Simulation summary

AgHgSbSe<sub>2</sub> (P2<sub>1</sub>/m) by HSE06 => calculated band gap 0.42 eV
CdSiN2 (Pna21) by AMSET (on r2SCAN's bands) => mobility of electrons in the photodiode 214.8 cm²/(V s), mobility of holes in the photodiode 34.4 cm²/(V s)
indium monotelluride (InTe) (Fm-3m) by r2SCAN+rVV10 => density 6.79 g/cm³, energy above competing phases 48 meV/atom, cohesive energy 2.97 eV/atom, states at Fermi level 0.45 per eV per atom; vs lab value: InTe (tetragonal, I4/mcm): density 6.29 g/cm³
CdSiAsP (Cc), (221) slab by r2SCAN => surface energy 0.74 J/m2
LiCuO (I4/mmm) by r2SCAN => static dielectric constant 7.9
ZrNi2Zn3 (P6/mmm) by r2SCAN => density 8.01 g/cm³, energy above competing phases -16 meV/atom, cohesive energy 3.59 eV/atom, states at Fermi level 0.73 per eV per atom
yttrium dodecaboride (YB<sub>12</sub>) (Fm-3m) by r2SCAN => volume 8.1 Å³/atom; vs lab value: volume 8.11 Å³/atom (diffraction)
K<sub>2</sub>Ga(CO<sub>3</sub>)(PO<sub>4</sub>) (P2<sub>1</sub>/m) by r2SCAN => net magnetic moment 0.00 μB/atom
IST (In<sub>3</sub>SbTe<sub>2</sub>) (Immm) by r2SCAN+rVV10 => shear modulus 27 GPa, Young's modulus 68 GPa
Ti4CO (I-4m2) by r2SCAN => shear modulus 103 GPa, Young's modulus 258 GPa
YWN<sub>2</sub> (Pnma), (111) slab by r2SCAN => work function 3.53 eV
Cu<sub>2</sub>HgGeTe<sub>2</sub>Se<sub>2</sub> (C2) by r2SCAN+rVV10 (remark: without scattering by electrons) => lattice thermal conductivity along a at 300 K by the Boltzmann equation in r2SCAN 1.77 W/(m K), lattice thermal conductivity along b at 300 K by the Boltzmann equation in r2SCAN 1.93 W/(m K), lattice thermal conductivity along c at 300 K by the Boltzmann equation in r2SCAN 1.90 W/(m K), mean lattice thermal conductivity with one isotope of each element at 300 K by the Boltzmann equation in r2SCAN 1.82 W/(m K), lattice thermal conductivity in its best direction at 300 K by the Boltzmann equation in r2SCAN 1.95 W/(m K)